Task: estimate the PET-MAD-S 1.6 (machine-learned potential) result for tetragonal PdInSn in #99 (at 4 GPa) (remark: doubtful: it relaxed to a cell whose proportions differ from the given one's by over 8%).
Answer: volume 20 A^3/atom

Task: estimate the LDA result for BaZn2O3 in Immm.
Answer: volume 13 A^3/atom

Q: What does BEEF-vdW give for orthorhombic Ag$_2$O in #62?
A: The volume is 16 A^3/atom.
Experimentally, Ag2O (Pn-3m) has a volume of 17.98 Å³/atom (diffraction).

Q: What does r²SCAN+D3(BJ) give for tetragonal LiCuBi$_2$O$_2$S$_2$ in #115?
A: The volume is 16 A^3/atom.

Q: What does LDA give for Hf2SiPTe2 in P-4m2?
A: The volume is 21 A^3/atom.

Q: What does PBEsol give for monoclinic Ti$_4$Ru$_6$Bi$_2$SbAs in #8 (-2% biaxial strain in the (001) plane)?
A: The volume is 16 A^3/atom.

Task: estimate the r2SCAN result for orthorhombic Ru$_7$Ge$_4$ in #44.
Answer: volume 14 A^3/atom

Task: estimate the PET-MAD-S 1.6 (machine-learned potential) result for zinc-blende InSb in F-43m.
Answer: volume 35 A^3/atom
In the lab, InSb (F-43m) shows a volume of 34.12 Å³/atom (diffraction).

Task: estimate the r²SCAN+D3(BJ)-ATM result for hexagonal AlB$_2$ in #191 (+1% uniaxial strain along [1-100]).
Answer: volume 8 A^3/atom

Q: What does AM05 give for Nb2C in P-3m1?
A: The volume is 14 A^3/atom.

Task: estimate the HSE06+D3(BJ) result for triclinic C$_{18}$H$_{12}$Br$_4$ in #2 (at 2 GPa).
Answer: volume 11 A^3/atom

Q: What does r2SCAN give for rhombohedral Ag$_3$AsO$_3$ in #161 (-0.75% biaxial strain in the (0001) plane)?
A: The volume is 14 A^3/atom.